C14 ZrAl₂ (P6₃/mmc) by HSE06 → formation enthalpy -0.6 eV atom⁻¹; vs observed: formation enthalpy -147 kJ/mol, or -0.508 eV per atom (give or take 0.024, at 298 K, from a review of thermodynamic studies)